Simulation summary

## ScS, (001) film, about 8 Å thick
WC results
density of states within about 0.2 eV of the Fermi level: 0.469 states/eV per atom

## Pt$_2$S$_3$Te, 2D sheet
PBE results
mean distance to the nearest neighbour: 2.448 Å
height between the outermost atoms: 3.348 Å
lattice constant a: 7.312 Å
mean distance from Te to its 3 nearest neighbours: 2.694 Å
mean distance from S to its 3 nearest neighbours: 2.405 Å

## MoN$_3$W$_2$ in No. 155, Cl$_\text{N}$ defect, 1 in 12
r2SCAN results
lattice constant a: 5.003 Å
lattice constant c: 8.840 Å
mean distance from the doped site to its 6 nearest neighbours: 2.436 Å
change in volume per atom: 4.831 %

## InN$_3$ScY in No. 47
r2SCAN results
remark: doubtful: it includes the strain energy of another functional's geometry
formation energy: -1.34 eV per atom

## GeHf$_2$O$_8$Sn in No. 35, V$_\text{Hf}^{0}$ defect (site 2 of 2), 24-atom cell
r²SCAN+rVV10 results
net spin moment of the cell: 4 μB
largest spin moment on one atom: 0.652 μB

## Ba$_2$NbO$_6$Ru in No. 225, La$_\text{Ba}$ defect, 1 in 8
PBE results
remark: doubtful
density of states within about 0.4 eV of the Fermi level: 0.276 states/eV per atom
spin polarisation near the Fermi level: -55.98 %

## aluminum oxychloride in No. 59, 2D sheet, 2 layers
LDA results
electron affinity: 2.26 eV

## α-quartz GeO2 in P3121
HSE06@PBE results
calculated smallest direct gap: 5.571 eV
measured: band gap = 6.6 eV (hexagonal, quartz type)

## half-Heusler FeSbTa(110) surface in No. 216, 10.4 Å film
WC results
work function: 4.25 eV

## CdInO$_4$Sc in No. 160, V$_\text{Cd}^{0}$ defect, 49-atom cell
PBEsol results
net spin moment of the cell: 2 μB
largest spin moment on one atom: 0.277 μB

## C in Fd-3m, (111) surface, 10.3 Å film, hydrogen-capped
HSE06@PBE results
calculated smallest direct gap: 3.463 eV
measured: bulk C (diamond, Fd-3m): smallest direct gap = 7.12 eV (natural diamond, onset of direct absorption, optical absorption)

## α-cristobalite-like CO2 in P41212, (100) surface, 8.1 Å film
HSE06@PBE results
ionization potential: 9.62 eV

## luzonite AlGa3As4 in P-43m
PBEsol results
formation energy: -0.34 eV per atom

## Mo$_4$S$_5$SeTe$_2$ in No. 8, 2D sheet, 1 layer
PBE0@PBE results
calculated smallest direct gap: 2.597 eV

## LiNbO3-type lithium tantalate
r2SCAN results
formation energy: -2.95 eV per atom
measured: formation enthalpy = -1419.2 kJ/mol (hexagonal, 298 K)

## Al$_5$As$_2$P$_3$(11$\bar{2}$0) surface in No. 160, 7.9 Å film
PBE results
surface energy: 0.79 J/m²

## CMo$_3$P$_2$ in No. 155
PBEsol results
calculated band gap: 0.00 eV

## PtSeTe in P3m1
PBE results
volume: 23.6 Å³ per atom

## LiSrSb in Pnma, (010) surface, 4.7 Å film
PBE0@PBE results
calculated smallest direct gap: 1.936 eV

## NbSi$_8$Ti$_3$ in No. 8, Hf$_\text{Ti}$ defect (site 1 of 2), 1 in 6
PBE results
substitution energy: 0.22 eV

## N$_5$Sc$_4$Y in No. 87, V$_\text{N}^{0}$ defect (next to 4 Sc and 2 Y), 40-atom cell, from the pure elements
PBEsol results
formation energy: 3.22 eV

## wurtzite CdSe in P63mc, (11-20) surface, 6.4 Å film
HSE06@PBE results
ionization potential: 6.41 eV
measured: CdSe (P63mc): ionisation energy = 6.62 eV (photoemission)

## SnTi$_2$Zn in No. 47, V$_\text{Sn}^{0}$ defect, 32-atom cell
r2SCAN results
density of states within about 0.4 eV of the Fermi level: 0.776 states/eV per atom

## AsPtSr(11$\bar{2}$0) surface in No. 194, 6.4 Å film
PET-OMat-S (machine-learned potential) results
surface energy: 0.81 J/m²

## Al$_6$As$_3$PSb$_2$ in No. 25, V$_\text{Al}^{0}$ defect (site 1 of 6), 24-atom cell, from the pure elements
PBEsol results
remark: doubtful: it includes the strain energy of another functional's geometry
formation energy: 3.55 eV

## MnFe2 in P-3m1
MEAM (force field) results
elastic constant C44: 62.99 GPa

## In2Sc3AlN6 in Cm
SevenNet-l3i5 (machine-learned potential) results
volume: 14.2 Å³ per atom

## NbTe$_4$W in No. 187
LDA results
remark: doubtful
density of states within about 0.4 eV of the Fermi level: 0.470 states/eV per atom

## Fe$_3$Mn(010) surface in No. 65, 3.9 Å film
PBEsol results
remark: doubtful
work function: 4.98 eV

## InN$_6$Sc$_2$Y$_3$, (010) surface slab, about 7 Å thick ({110} on the underlying tetragonal axes), with La for the outermost Y
HSE06 results
ionization potential: 2.56 eV

## YTaO4 in P2/c
LDA results
calculated smallest direct gap: 4.436 eV
measured: YTaO4 (C2/c): band gap = 5.0 eV (transmittance)

## MoNiSi in F-43m
PBE results
volume: 14.6 Å³ per atom